Relaxed structures from a DFT study of interstitial Mn in HfO2 (P42/nmc)

They can include metastable forms and reference structures, such as a clean host or a free molecule. Learned potentials proposed many of the starting structures, and made any amorphous part.

A periodic cell (Hf20MnO40, charge +2, atomic moments summing to 2.9 μB), relaxed in r2SCAN with forces of up to 0.13 eV/Å left:
61
Lattice="3.5764 7.1528 -5.2019 3.5764 7.1528 5.2019 7.1528 -3.5764 -5.2019" pbc="T T T"
O 9.848 2.725 -8.095
O 8.048 4.454 -7.599
Hf 6.278 4.419 -6.51
Hf 9.867 4.477 -6.532
O 6.252 2.641 -5.495
O 9.848 2.706 -5.498
O 6.259 6.173 -5.526
O 9.753 6.302 -5.467
O 13.585 9.851 -5.498
O 8.021 0.934 -5.026
O 4.469 4.35 -5.023
O 8.077 4.407 -5.035
O 11.614 8.12 -5.004
O 4.811 8.043 -4.662
O 7.753 8.04 -4.677
Hf 8.047 2.673 -3.958
Hf 4.407 6.046 -3.988
Hf 8.12 6.087 -3.957
Hf 8.109 10.039 -3.997
Hf 7.972 -0.74 -3.937
Hf 11.636 6.37 -3.884
Hf 11.615 9.828 -3.869
Hf 4.476 2.64 -3.823
Mn 6.276 8.044 -3.376
O 6.236 6.03 -2.957
O 6.281 10.062 -2.951
O 6.256 -0.92 -2.86
O 2.646 2.613 -2.874
O 9.806 2.65 -2.881
O 6.292 2.714 -2.881
O 9.827 6.29 -2.861
O 9.814 9.782 -2.885
O 8.034 0.892 -2.41
O 4.415 4.424 -2.41
O 8.061 4.468 -2.422
O 11.615 8.056 -2.386
O 8.107 11.668 -2.411
O 4.51 0.979 -2.19
O 7.892 8.012 -2.173
O 4.609 8.087 -2.169
Hf 6.223 4.465 -1.374
Hf 6.299 11.62 -1.366
Hf 2.688 0.89 -1.273
Hf 6.327 0.908 -1.339
Hf 9.764 4.445 -1.348
Hf 2.663 4.502 -1.314
Hf 9.795 8.021 -1.327
Hf 6.252 8.045 -0.893
O 6.109 2.664 -0.29
O 2.713 2.758 -0.317
O 9.924 6.195 -0.261
O 6.326 6.175 -0.214
O 6.205 9.911 -0.205
O 8.062 4.382 0.19
O 4.487 4.585 0.178
O 8.075 7.999 0.399
O 4.45 8.084 0.408
Hf 8.033 6.133 1.305
Hf 4.468 6.288 1.376
O 6.297 6.343 2.32
O 4.437 7.983 3.018

A periodic cell (Hf20MnO40, charge +2, atomic moments summing to 4.8 μB), relaxed in r2SCAN with forces of up to 0.11 eV/Å left:
61
Lattice="3.5764 7.1528 -5.2019 3.5764 7.1528 5.2019 7.1528 -3.5764 -5.2019" pbc="T T T"
O 9.836 2.747 -8.052
O 8.012 4.458 -7.527
Hf 9.855 4.454 -6.546
Hf 6.272 4.481 -6.442
O 6.179 6.33 -5.558
O 6.272 2.637 -5.461
O 9.829 2.714 -5.463
O 13.485 9.761 -5.481
O 9.841 6.195 -5.382
O 4.511 4.379 -5.01
O 8.113 0.891 -4.94
O 7.989 4.457 -4.941
O 11.522 8.092 -4.912
O 8.135 8.018 -4.762
Hf 4.348 6.07 -3.967
Hf 8.177 10.019 -3.966
Hf 4.529 2.66 -3.865
Hf 8.048 2.673 -3.941
Hf 11.646 6.316 -3.91
Mn 6.267 8.047 -3.869
Hf 7.865 -0.769 -3.817
Hf 8.228 6.12 -3.824
Hf 11.626 9.831 -3.842
O 6.238 6.151 -3.019
O 6.283 9.944 -3.024
O 2.68 2.612 -2.926
O 9.79 2.568 -2.875
O 6.305 2.788 -2.876
O 6.176 -0.933 -2.765
O 9.915 6.294 -2.768
O 9.841 9.766 -2.846
O 4.414 4.463 -2.396
O 8.108 11.626 -2.396
O 7.969 0.836 -2.308
O 4.542 0.96 -2.29
O 8.126 4.521 -2.31
O 11.662 8.053 -2.324
O 7.954 7.956 -2.218
O 4.563 8.144 -2.219
Hf 2.68 0.888 -1.523
Hf 6.244 4.477 -1.415
Hf 6.275 11.607 -1.416
Hf 9.817 8.053 -1.345
Hf 6.246 0.868 -1.169
Hf 2.674 4.445 -1.239
Hf 9.845 4.487 -1.172
Hf 6.259 8.042 -1.029
O 2.788 2.598 -0.358
O 6.194 2.75 -0.277
O 6.338 6.177 -0.282
O 6.186 9.908 -0.281
O 9.835 6.311 -0.179
O 4.439 4.555 0.191
O 8.153 4.417 0.29
O 0.827 0.916 0.434
O 4.541 8.039 0.357
O 7.978 8.046 0.357
Hf 8.024 6.193 1.293
Hf 4.412 6.272 1.336
O 6.261 6.324 2.274
O 4.397 7.977 2.911

A periodic cell (Hf20MnO40, charge +4, atomic moments summing to 2.9 μB), relaxed in r2SCAN with forces of up to 0.42 eV/Å left:
61
Lattice="3.5764 7.1528 -5.2019 3.5764 7.1528 5.2019 7.1528 -3.5764 -5.2019" pbc="T T T"
O 9.879 2.77 -8.089
O 8.029 4.434 -7.635
Hf 6.234 4.417 -6.547
Hf 9.873 4.457 -6.548
O 6.267 6.157 -5.567
O 6.21 2.658 -5.475
O 9.892 2.693 -5.483
O 9.768 6.307 -5.473
O 13.633 9.883 -5.505
O 7.986 0.97 -5.123
O 4.464 4.35 -5.06
O 8.114 4.376 -5.129
O 11.615 8.167 -5.056
O 4.898 8.046 -4.553
O 7.627 8.039 -4.549
Hf 7.956 -0.692 -4.035
Hf 8.05 2.675 -4.001
Hf 4.408 6.036 -4.024
Hf 8.138 6.043 -4.044
Hf 11.634 6.426 -3.865
Hf 4.533 2.673 -3.804
Hf 11.612 9.825 -3.84
Mn 6.263 8.041 -3.254
O 6.27 6.203 -3.061
O 6.25 9.882 -3.054
O 6.313 -1.007 -2.864
O 2.682 2.636 -2.888
O 9.769 2.704 -2.854
O 9.775 6.376 -2.866
O 9.781 9.737 -2.876
O 6.336 2.659 -2.849
O 8.101 0.837 -2.5
O 4.497 4.465 -2.455
O 8.002 4.522 -2.505
O 8.029 11.625 -2.458
O 11.634 8.078 -2.426
O 4.53 0.932 -2.122
O 4.791 8.006 -2.049
O 7.726 8.079 -2.043
Hf 6.388 0.885 -1.394
Hf 2.708 4.505 -1.354
Hf 9.712 4.469 -1.397
Hf 2.686 0.89 -1.295
Hf 6.248 4.404 -1.319
Hf 9.791 8.044 -1.34
Hf 6.279 11.676 -1.313
Hf 6.259 8.043 -0.58
O 2.697 2.777 -0.355
O 6.06 2.625 -0.287
O 9.9 6.197 -0.266
O 6.373 6.111 -0.191
O 6.161 9.972 -0.18
O 8.064 4.33 0.141
O 4.491 4.583 0.14
O 8.073 7.992 0.491
O 4.447 8.092 0.489
Hf 4.529 2.898 1.174
Hf 8.038 6.072 1.322
Hf 4.413 6.255 1.388
O 6.262 6.327 2.303
O 4.417 8.046 3.074

A periodic cell (Hf20MnO40, charge +6, atomic moments summing to 2.9 μB), relaxed in r2SCAN with forces of up to 0.36 eV/Å left:
61
Lattice="3.5764 7.1528 -5.2019 3.5764 7.1528 5.2019 7.1528 -3.5764 -5.2019" pbc="T T T"
O 9.816 2.667 -7.882
O 7.982 4.504 -7.689
Hf 6.167 4.459 -6.562
Hf 9.574 4.569 -6.486
O 5.781 6.587 -5.581
O 6.312 2.669 -5.435
O 9.801 2.797 -5.352
O 13.575 9.877 -5.372
O 9.841 6.325 -5.325
O 4.555 4.374 -5.057
O 7.904 4.638 -5.094
O 8.134 0.982 -5.035
O 11.72 8.116 -5.005
O 7.845 8.036 -4.934
Mn 6.057 8.024 -4.36
Hf 4.586 2.592 -3.968
Hf 8.002 2.813 -4.014
Hf 7.891 -0.68 -3.891
Hf 4.34 5.982 -3.869
Hf 11.696 6.382 -3.941
O 4.286 8.015 -3.929
Hf 11.673 9.845 -3.862
Hf 8.291 6.275 -3.812
Hf 8.245 9.85 -3.839
O 6.264 6.643 -3.095
O 6.258 9.407 -3.104
O 2.756 2.671 -2.941
O 6.346 2.639 -2.793
O 9.684 2.666 -2.763
O 9.971 6.212 -2.757
O 9.915 9.932 -2.759
O 6.226 -0.962 -2.741
O 4.569 0.858 -2.493
O 7.979 4.617 -2.469
O 7.938 11.547 -2.452
O 8.11 0.7 -2.364
O 4.54 4.506 -2.398
O 8.279 8.039 -2.412
O 11.671 8.015 -2.431
Hf 2.672 0.854 -1.849
Hf 6.325 0.849 -1.39
Hf 9.743 4.449 -1.405
Hf 6.262 4.311 -1.251
Hf 2.689 4.583 -1.301
Hf 6.572 8.002 -1.257
Hf 9.98 7.991 -1.266
O 4.492 8.031 -1.21
Hf 6.246 11.699 -1.21
O 2.15 2.263 -0.382
O 6.372 6.146 -0.391
O 6.333 9.83 -0.348
O 6.181 2.579 -0.153
O 9.919 6.186 -0.189
O 8.078 4.347 0.115
O 4.274 4.349 0.174
O 8.115 7.979 0.18
O 4.583 8.02 0.286
Hf 8.045 6.126 1.196
Hf 4.274 6.144 1.336
O 6.209 6.181 2.219
O 4.377 7.928 2.655

A periodic cell (Hf20MnO40, charge -2, atomic moments summing to 2.9 μB), relaxed in r2SCAN with forces of up to 0.23 eV/Å left:
61
Lattice="3.5764 7.1528 -5.2019 3.5764 7.1528 5.2019 7.1528 -3.5764 -5.2019" pbc="T T T"
O 9.826 3.116 -8.398
O 8.039 4.697 -7.469
Hf 9.937 4.414 -6.671
Hf 6.295 4.439 -6.485
O 10.142 2.621 -5.816
O 6.397 6.28 -5.461
O 6.149 2.602 -5.376
O 9.773 6.09 -5.429
O 8.158 0.977 -5.035
O 8.045 4.228 -5.003
O 4.498 4.592 -5.038
O 11.475 7.963 -4.937
O 8.424 7.969 -4.565
Hf 11.664 9.824 -4.105
Hf 8.016 -0.859 -4.037
Hf 4.416 2.845 -3.981
Hf 8.156 5.99 -3.999
Hf 7.875 2.61 -3.77
Hf 4.526 6.227 -3.833
Hf 11.62 6.271 -3.761
Mn 6.38 8.027 -3.837
Hf 8.193 9.875 -3.769
O 9.805 2.274 -3.229
O 6.378 6.024 -2.914
O 6.206 9.97 -2.873
O 6.35 -0.941 -2.821
O 2.71 2.547 -2.789
O 6.09 2.752 -2.792
O 9.782 6.374 -2.76
O 10.033 9.897 -2.796
O 11.859 8.244 -2.516
O 8.163 4.341 -2.396
O 4.33 4.532 -2.435
O 4.66 7.998 -2.392
O 7.899 0.956 -2.348
O 8.115 11.506 -2.333
O 4.415 0.637 -2.03
O 8.12 8.344 -2.014
Hf 2.416 0.846 -1.457
Hf 6.233 11.685 -1.501
Hf 10.104 8.057 -1.396
Hf 6.24 4.491 -1.302
Hf 2.675 4.197 -1.197
Hf 9.842 4.748 -1.178
Hf 6.193 0.789 -1.128
Hf 6.32 8.2 -1.092
O 9.579 2.722 -0.556
O 6.105 6.285 -0.373
O 6.324 2.692 -0.255
O 6.261 10.038 -0.198
O 2.921 2.457 -0.126
O 9.603 6.496 -0.08
O 0.78 0.819 0.155
O 4.543 4.385 0.193
O 7.954 4.6 0.235
O 4.517 8.158 0.228
O 7.658 8.108 0.618
Hf 4.422 6.283 1.086
Hf 8.05 6.309 1.488
O 6.122 6.262 2.298
O 4.208 7.844 2.674

A periodic cell (Hf20MnO40, charge -3), relaxed in r2SCAN with forces of up to 0.20 eV/Å left:
61
Lattice="3.5764 7.1528 -5.2019 3.5764 7.1528 5.2019 7.1528 -3.5764 -5.2019" pbc="T T T"
O 9.572 2.715 -7.877
O 8.201 4.821 -7.447
Hf 6.344 4.562 -6.539
Hf 9.857 4.306 -6.363
O 10.194 6.212 -5.803
O 6.781 2.735 -5.675
O 9.861 2.465 -5.392
O 6.366 6.284 -5.368
O 13.415 9.837 -5.386
O 8.013 0.706 -5.098
O 11.582 8.07 -5.07
O 8.455 7.864 -5.041
O 4.838 4.184 -4.909
O 8.281 4.519 -4.872
Hf 11.514 6.231 -4.099
Hf 8.056 9.603 -4.058
Hf 11.461 9.77 -3.988
Hf 8.013 2.679 -3.911
Hf 3.973 5.678 -3.868
Mn 5.446 7.366 -3.903
Hf 8.302 -0.888 -3.788
Hf 7.917 6.284 -3.839
Hf 4.257 2.619 -3.739
O 6.334 -0.542 -3.2
O 6.191 2.456 -3.075
O 9.806 5.939 -3.075
O 9.794 2.734 -2.862
O 9.782 10.066 -2.914
O 2.446 2.62 -2.753
O 6.528 10.097 -2.708
O 6.299 6.156 -2.6
O 11.383 7.982 -2.527
O 8.155 0.947 -2.436
O 8.207 8.049 -2.444
O 4.357 0.951 -2.335
O 7.907 4.237 -2.272
O 4.484 8.238 -2.327
O 4.381 4.395 -2.17
O 8.059 12.033 -2.035
Hf 6.257 0.854 -1.499
Hf 6.358 8.067 -1.457
Hf 2.4 4.403 -1.404
Hf 9.819 4.463 -1.424
Hf 6.232 11.609 -1.29
Hf 2.564 0.914 -1.186
Hf 9.815 8.1 -1.187
Hf 6.224 4.596 -1.091
O 9.355 6.244 -0.565
O 6.275 2.642 -0.387
O 2.952 2.792 -0.255
O 6.355 6.417 -0.16
O 6.178 9.817 -0.198
O 0.729 1.278 0.022
O 8.133 8.245 0.186
O 4.368 7.934 0.293
O 7.903 4.442 0.377
O 4.802 4.451 0.52
Hf 8.076 6.297 1.271
Hf 4.495 6.217 1.441
O 6.321 6.265 2.382
O 4.471 7.855 2.877

A periodic cell (Hf20MnO40, charge +7, net moment 2 μB), relaxed in HSE06 with forces of up to 0.46 eV/Å left:
61
Lattice="3.5764 7.1528 -5.2019 3.5764 7.1528 5.2019 7.1528 -3.5764 -5.2019" pbc="T T T"
O 9.827 2.681 -7.854
O 7.946 4.5 -7.709
Hf 6.159 4.47 -6.556
Hf 9.559 4.559 -6.513
O 5.745 6.508 -5.592
O 6.307 2.704 -5.337
O 9.816 2.8 -5.324
O 9.853 6.297 -5.285
O 13.534 9.918 -5.347
O 8.139 0.985 -5.052
O 7.906 4.634 -5.116
O 7.798 8.009 -4.963
O 11.71 8.126 -5.022
Mn 6.024 7.986 -4.398
Hf 8.035 2.83 -4.015
O 4.273 7.984 -3.987
Hf 7.888 -0.702 -3.908
Hf 4.307 5.934 -3.903
Hf 11.637 6.379 -3.916
Hf 11.651 9.845 -3.851
Hf 4.704 2.581 -3.835
Hf 8.275 6.271 -3.813
Hf 8.222 9.821 -3.82
O 6.235 9.339 -3.161
O 2.757 2.567 -3.088
O 6.228 6.616 -3.123
O 6.23 -0.992 -2.721
O 6.423 2.613 -2.694
O 9.69 2.665 -2.735
O 9.953 6.235 -2.708
O 9.898 9.877 -2.685
O 4.612 0.849 -2.498
O 7.981 4.618 -2.477
O 7.943 11.555 -2.482
O 8.111 0.664 -2.374
O 4.543 4.42 -2.436
O 8.266 8.01 -2.443
O 11.69 8.001 -2.44
Hf 2.681 0.844 -1.873
Hf 9.743 4.499 -1.382
Hf 6.36 0.817 -1.341
Hf 2.688 4.604 -1.268
Hf 6.557 7.896 -1.324
Hf 9.971 8.048 -1.281
Hf 6.231 11.821 -1.273
Hf 6.262 4.276 -1.213
O 4.492 8.082 -1.175
O 6.095 9.823 -0.55
O 2.12 2.219 -0.413
O 6.341 6.119 -0.377
O 9.857 6.246 -0.158
O 6.181 2.558 -0.086
O 8.058 4.352 0.109
O 7.905 11.4 0.11
O 4.28 4.33 0.152
O 8.022 8.059 0.155
O 4.598 8.024 0.271
Hf 8.051 6.147 1.195
Hf 4.304 6.147 1.33
O 6.218 6.199 2.219
O 4.358 7.922 2.655

A periodic cell (Hf20MnO40, charge +6, net moment 3 μB), relaxed in HSE06 with forces of up to 0.35 eV/Å left:
61
Lattice="3.5764 7.1528 -5.2019 3.5764 7.1528 5.2019 7.1528 -3.5764 -5.2019" pbc="T T T"
O 9.82 2.675 -7.866
O 7.983 4.501 -7.707
Hf 6.17 4.464 -6.563
Hf 9.568 4.562 -6.492
O 5.776 6.599 -5.567
O 6.313 2.672 -5.411
O 13.562 9.873 -5.353
O 9.802 2.796 -5.332
O 9.846 6.318 -5.308
O 8.138 0.978 -5.053
O 4.554 4.381 -5.074
O 7.897 4.641 -5.106
O 11.713 8.113 -5.023
O 7.831 8.036 -4.942
Mn 6.055 8.025 -4.36
Hf 4.586 2.6 -3.969
Hf 8.005 2.814 -4.009
Hf 7.895 -0.684 -3.896
Hf 4.342 5.987 -3.869
Hf 11.691 6.376 -3.941
O 4.295 8.016 -3.948
Hf 11.67 9.842 -3.86
Hf 8.287 6.279 -3.811
Hf 8.241 9.846 -3.834
O 6.262 6.656 -3.096
O 6.253 9.393 -3.105
O 2.756 2.678 -2.923
O 6.346 2.636 -2.771
O 6.235 -0.966 -2.726
O 9.691 2.669 -2.741
O 9.966 6.215 -2.736
O 9.912 9.923 -2.738
O 4.572 0.85 -2.513
O 7.977 4.612 -2.482
O 11.672 8.019 -2.452
O 7.936 11.545 -2.468
O 8.11 0.716 -2.382
O 4.543 4.496 -2.415
O 8.277 8.039 -2.424
Hf 2.678 0.853 -1.842
Hf 6.328 0.846 -1.387
Hf 9.744 4.452 -1.402
Hf 2.691 4.575 -1.302
Hf 6.569 8.004 -1.263
Hf 9.978 7.999 -1.272
Hf 6.258 4.309 -1.243
O 4.49 8.026 -1.202
Hf 6.246 11.701 -1.213
O 2.154 2.254 -0.369
O 6.374 6.149 -0.375
O 6.333 9.832 -0.331
O 9.91 6.192 -0.173
O 6.186 2.575 -0.135
O 8.077 4.345 0.099
O 4.283 4.346 0.157
O 4.589 8.018 0.247
O 8.121 7.984 0.166
Hf 8.046 6.127 1.196
Hf 4.28 6.144 1.334
O 6.21 6.178 2.238
O 4.38 7.934 2.635

A periodic cell (Hf20MnO40, charge +5, net moment 2 μB), relaxed in HSE06 with forces of up to 0.11 eV/Å left:
61
Lattice="3.5764 7.1528 -5.2019 3.5764 7.1528 5.2019 7.1528 -3.5764 -5.2019" pbc="T T T"
O 9.796 2.628 -7.892
O 8.006 4.502 -7.633
Hf 6.2 4.5 -6.521
Hf 9.654 4.548 -6.472
O 5.911 6.571 -5.598
O 6.294 2.672 -5.401
O 9.804 2.773 -5.358
O 9.834 6.308 -5.326
O 13.532 9.853 -5.346
O 8.127 0.969 -5.019
O 4.554 4.409 -5.024
O 7.91 4.611 -5.031
O 11.678 8.106 -5.017
O 7.885 8.041 -4.883
Mn 6.099 8.027 -4.403
O 4.294 8.019 -4.239
Hf 4.6 2.6 -3.966
Hf 8.02 2.8 -3.986
Hf 11.685 6.332 -3.989
Hf 7.89 -0.693 -3.884
Hf 4.327 6.008 -3.837
Hf 8.28 6.262 -3.778
Hf 11.659 9.817 -3.836
Hf 8.24 9.868 -3.795
O 6.245 9.395 -3.153
O 6.249 6.662 -3.14
O 2.749 2.667 -2.967
O 6.214 -0.943 -2.756
O 6.356 2.643 -2.764
O 9.694 2.669 -2.762
O 9.973 6.2 -2.749
O 9.921 9.901 -2.715
O 4.594 0.884 -2.482
O 8.111 0.702 -2.357
O 4.54 4.493 -2.375
O 7.974 4.623 -2.412
O 8.223 8.028 -2.357
O 11.656 7.996 -2.42
O 7.965 11.548 -2.418
Hf 2.694 0.862 -1.868
O 4.444 8.017 -1.786
Hf 6.333 0.857 -1.359
Hf 2.679 4.518 -1.281
Hf 9.755 4.456 -1.34
Hf 9.943 8.017 -1.281
Hf 6.255 4.303 -1.221
Hf 6.421 8.004 -1.237
Hf 6.259 11.717 -1.226
O 2.271 2.304 -0.407
O 6.32 6.131 -0.381
O 6.31 9.866 -0.373
O 9.882 6.224 -0.181
O 6.178 2.584 -0.117
O 4.279 4.357 0.203
O 8.068 4.35 0.161
O 8.049 7.989 0.213
O 4.632 8.029 0.329
Hf 8.056 6.141 1.21
Hf 4.309 6.221 1.295
O 6.231 6.195 2.219
O 4.364 7.891 2.787

A periodic cell (Hf20MnO40, charge +4, net moment 3 μB), relaxed in HSE06 with forces of up to 0.11 eV/Å left:
61
Lattice="3.5764 7.1528 -5.2019 3.5764 7.1528 5.2019 7.1528 -3.5764 -5.2019" pbc="T T T"
O 9.881 2.771 -8.073
O 8.027 4.431 -7.65
Hf 6.232 4.416 -6.546
Hf 9.88 4.454 -6.549
O 6.266 6.15 -5.552
O 6.211 2.662 -5.451
O 9.891 2.688 -5.459
O 9.776 6.31 -5.457
O 13.622 9.884 -5.495
O 7.985 0.968 -5.143
O 4.462 4.35 -5.079
O 8.114 4.379 -5.149
O 11.618 8.164 -5.072
O 4.908 8.044 -4.547
O 7.617 8.041 -4.543
Hf 8.134 6.047 -4.051
Hf 7.96 -0.695 -4.042
Hf 8.05 2.675 -4.006
Hf 4.411 6.036 -4.028
Hf 11.63 6.422 -3.859
Hf 4.536 2.675 -3.801
Hf 11.613 9.826 -3.845
Mn 6.262 8.042 -3.251
O 6.272 6.217 -3.052
O 6.249 9.868 -3.046
O 2.684 2.631 -2.871
O 9.782 9.737 -2.861
O 6.32 -1.012 -2.847
O 6.339 2.665 -2.829
O 9.766 2.697 -2.836
O 9.768 6.381 -2.849
O 8.099 0.84 -2.522
O 4.498 4.466 -2.47
O 8.003 4.518 -2.527
O 8.028 11.624 -2.473
O 11.636 8.081 -2.442
O 4.536 0.927 -2.136
O 4.805 8.005 -2.066
O 7.711 8.08 -2.061
Hf 6.396 0.884 -1.399
Hf 2.709 4.506 -1.353
Hf 9.704 4.47 -1.403
Hf 2.685 0.89 -1.29
Hf 6.252 4.412 -1.319
Hf 9.784 8.048 -1.342
Hf 6.275 11.668 -1.315
Hf 6.259 8.043 -0.591
O 6.069 2.623 -0.278
O 2.696 2.783 -0.341
O 9.893 6.194 -0.251
O 6.371 6.112 -0.167
O 6.162 9.97 -0.157
O 8.061 4.335 0.126
O 4.492 4.583 0.12
O 8.081 7.996 0.474
O 4.44 8.088 0.472
Hf 4.527 2.899 1.171
Hf 8.043 6.077 1.328
Hf 4.411 6.253 1.391
O 6.261 6.332 2.321
O 4.411 8.05 3.06

A periodic cell (Hf20MnO40, charge +3, net moment 2 μB), relaxed in HSE06 with forces of up to 0.11 eV/Å left:
61
Lattice="3.5764 7.1528 -5.2019 3.5764 7.1528 5.2019 7.1528 -3.5764 -5.2019" pbc="T T T"
O 9.858 2.734 -8.079
O 8.044 4.438 -7.637
Hf 6.248 4.419 -6.54
Hf 9.881 4.461 -6.546
O 6.226 2.655 -5.46
O 9.879 2.694 -5.469
O 6.262 6.157 -5.541
O 9.768 6.306 -5.459
O 13.602 9.872 -5.496
O 8.004 0.952 -5.101
O 4.464 4.357 -5.058
O 8.098 4.392 -5.109
O 11.624 8.139 -5.054
O 4.856 8.046 -4.593
O 7.672 8.039 -4.588
Hf 7.958 -0.723 -4.006
Hf 8.049 2.674 -3.998
Hf 4.405 6.056 -4.012
Hf 8.134 6.072 -4.017
Hf 11.643 6.395 -3.865
Hf 11.61 9.824 -3.856
Hf 4.51 2.66 -3.809
Mn 6.262 8.041 -3.271
O 6.26 6.206 -3.025
O 6.259 9.88 -3.014
O 2.673 2.657 -2.86
O 9.8 9.774 -2.865
O 6.283 -0.949 -2.847
O 6.326 2.67 -2.842
O 9.778 2.696 -2.849
O 9.803 6.319 -2.85
O 8.093 0.848 -2.485
O 8.008 4.512 -2.491
O 8.038 11.629 -2.451
O 4.485 4.464 -2.449
O 11.617 8.073 -2.426
O 4.517 0.959 -2.15
O 4.687 8.029 -2.107
O 7.828 8.056 -2.1
Hf 6.376 0.886 -1.39
Hf 9.723 4.466 -1.395
Hf 2.685 0.89 -1.258
Hf 6.242 4.424 -1.328
Hf 2.691 4.502 -1.347
Hf 9.779 8.039 -1.337
Hf 6.284 11.654 -1.321
Hf 6.259 8.044 -0.766
O 6.093 2.634 -0.276
O 2.709 2.778 -0.327
O 9.9 6.196 -0.252
O 6.352 6.147 -0.188
O 6.19 9.936 -0.173
O 8.056 4.355 0.142
O 4.498 4.579 0.142
O 8.063 7.998 0.455
O 4.461 8.087 0.451
Hf 4.529 2.879 1.185
Hf 8.028 6.1 1.317
Hf 4.434 6.27 1.384
O 6.271 6.308 2.33
O 4.429 8.022 3.043

A periodic cell (Hf20MnO40, charge +2, net moment 5 μB), relaxed in HSE06 with forces of up to 0.26 eV/Å left:
61
Lattice="3.5764 7.1528 -5.2019 3.5764 7.1528 5.2019 7.1528 -3.5764 -5.2019" pbc="T T T"
O 9.837 2.746 -8.034
O 8.012 4.455 -7.546
Hf 9.858 4.453 -6.543
Hf 6.274 4.483 -6.435
O 6.177 6.338 -5.536
O 13.48 9.759 -5.46
O 6.272 2.637 -5.443
O 9.828 2.714 -5.445
O 9.845 6.195 -5.366
O 8.11 0.89 -4.958
O 4.508 4.378 -5.031
O 7.992 4.458 -4.959
O 11.524 8.092 -4.931
O 8.136 8.015 -4.776
Hf 4.346 6.065 -3.973
Hf 8.179 10.021 -3.973
Hf 4.529 2.658 -3.864
Hf 8.048 2.675 -3.943
Hf 11.643 6.317 -3.913
Mn 6.267 8.046 -3.871
Hf 7.859 -0.767 -3.818
Hf 8.234 6.117 -3.826
Hf 11.625 9.83 -3.846
O 6.237 6.155 -2.998
O 6.284 9.94 -3.003
O 2.676 2.613 -2.908
O 9.789 2.572 -2.854
O 6.307 2.785 -2.855
O 9.915 6.293 -2.75
O 9.838 9.77 -2.827
O 6.176 -0.932 -2.748
O 4.412 4.461 -2.417
O 8.11 11.627 -2.416
O 7.968 0.837 -2.328
O 4.542 0.96 -2.308
O 8.127 4.52 -2.329
O 11.663 8.055 -2.343
O 7.949 7.957 -2.24
O 4.57 8.141 -2.243
Hf 2.682 0.889 -1.528
Hf 6.245 4.478 -1.413
Hf 6.273 11.608 -1.413
Hf 9.815 8.053 -1.343
Hf 6.243 0.872 -1.166
Hf 2.674 4.443 -1.235
Hf 9.848 4.484 -1.169
Hf 6.26 8.041 -1.02
O 2.788 2.592 -0.335
O 6.2 2.753 -0.257
O 6.338 6.178 -0.263
O 6.187 9.906 -0.263
O 9.831 6.311 -0.163
O 4.441 4.556 0.171
O 8.151 4.418 0.271
O 4.541 8.038 0.337
O 7.98 8.047 0.338
O 0.825 0.917 0.418
Hf 8.027 6.193 1.291
Hf 4.41 6.275 1.334
O 6.262 6.322 2.293
O 4.399 7.975 2.892

A periodic cell (Hf20MnO40, charge +1, net moment 4 μB), relaxed in HSE06 with forces of up to 0.19 eV/Å left:
61
Lattice="3.5764 7.1528 -5.2019 3.5764 7.1528 5.2019 7.1528 -3.5764 -5.2019" pbc="T T T"
O 9.811 2.738 -8.04
O 8.018 4.491 -7.557
Hf 9.86 4.451 -6.564
Hf 6.281 4.493 -6.443
O 6.239 2.654 -5.46
O 9.866 2.707 -5.463
O 6.266 6.363 -5.536
O 13.418 9.766 -5.468
O 9.866 6.184 -5.411
O 8.102 0.916 -4.974
O 8.006 4.442 -4.979
O 4.53 4.452 -5.021
O 11.53 8.064 -4.935
O 8.218 8.034 -4.825
Hf 7.952 -0.796 -3.878
Hf 4.509 2.701 -3.911
Hf 8.046 2.681 -3.915
Hf 4.37 6.161 -3.935
Hf 8.144 6.154 -3.883
Hf 11.603 6.3 -3.903
Mn 6.265 8.046 -3.904
Hf 11.621 9.834 -3.902
Hf 8.15 9.934 -3.939
O 6.245 6.087 -2.984
O 6.275 10.002 -2.979
O 2.674 2.595 -2.928
O 9.816 2.575 -2.88
O 6.278 2.786 -2.879
O 6.238 -0.956 -2.794
O 9.856 6.317 -2.793
O 9.858 9.781 -2.835
O 4.391 4.44 -2.406
O 11.654 8.025 -2.352
O 8.128 11.653 -2.406
O 4.553 0.932 -2.334
O 7.975 0.888 -2.346
O 8.12 4.473 -2.348
O 7.938 8.032 -2.275
O 4.58 8.056 -2.28
Hf 2.683 0.893 -1.562
Hf 6.238 4.474 -1.423
Hf 9.808 8.064 -1.363
Hf 6.278 11.621 -1.422
Hf 6.257 0.877 -1.183
Hf 2.664 4.445 -1.242
Hf 9.836 4.489 -1.187
Hf 6.259 8.048 -1.045
O 2.699 2.576 -0.332
O 6.262 2.753 -0.265
O 6.301 6.181 -0.276
O 6.232 9.914 -0.273
O 9.812 6.332 -0.207
O 4.425 4.492 0.179
O 8.148 4.453 0.267
O 4.552 8.044 0.316
O 7.974 8.053 0.317
O 0.739 0.905 0.367
Hf 4.43 6.243 1.287
Hf 8.065 6.219 1.298
O 6.265 6.345 2.271
O 4.39 8.005 2.865
